Simulation summary

When a (1 1 0) slab of orthorhombic PtNi5 (space group Pmmm) (8.4-Å-thick slab) is calculated with LDA, the work function is 5.46 eV.
We ran PBE on a (0 1 0) slab of monoclinic CuIn2 (space group C2/m) (7.1-Å-thick slab) and found that its work function is 4.10 eV.
When a (0 0 1) slab of cubic elemental iron (space group Fd-3m) (6.1-Å-thick slab) is calculated with MEAM (force field), the surface formation energy is 2.35 J/m2. Measurements on Fe (Im-3m) find a mean surface energy of 2.1 J/m² (generally measured just below the melting point).
When cubic Y3TlZnP4 (space group P-43m) is calculated with PBEsol, the formation energy is -0.75 eV per atom.
When a (10-10) slab of wurtzite zinc(II) oxide (space group P63mc) (11.4-Å-thick slab) is calculated with PBEsol, the ionization energy is 5.95 eV. Measurements on the (10-10) surface of ZnO (P63mc) find an ionisation energy of 7.82 eV ((10-10) face).
When a (10-10) slab of hexagonal BaTaS3 (space group P63/mmc) (17.6-Å-thick slab) is calculated with r²SCAN, the work function is 2.88 eV.
We ran PET-OMat-S (machine-learned potential) on hexagonal NaPt2Se3 (space group P63mc) and found that its formation energy is -0.58 eV per atom.
We ran rSCAN on neutral lithium in an interstitial position in wadsleyite (dimagnesium silicate) (28-atom cell, μi = μi(pure element)) (remark: doubtful: it includes the strain energy of another functional's geometry) and found that its E_f is 3.14 eV.
When WReO6 (space group P4/mbm) is calculated with PBEsol, the a-axis lattice constant is 5.336 Å and the c is 7.576 Å.
We ran MACE-MPA-0+D3(BJ) (machine-learned potential) on a neutral copper-on-indium antisite defect in chalcopyrite copper indium selenide (space group I-42d) (32-atom cell, μi = μi(pure element)) and found that its E_f is 1.05 eV.
We ran PBEsol on a neutral gallium vacancy in trigonal gallium(III) arsenide (space group P3m1) (36-atom host supercell) and found that its average outward relaxation of the first-neighbor shell around the defect is -0.234 Å and its maximum atomic displacement in the host lattice is 0.340 Å.
When antiperovskite Sc3InC (space group Pm-3m) is calculated with PBEsol, the density of states N(E) averaged over approximately EF ± 0.4 eV is 0.312 states/eV per atom.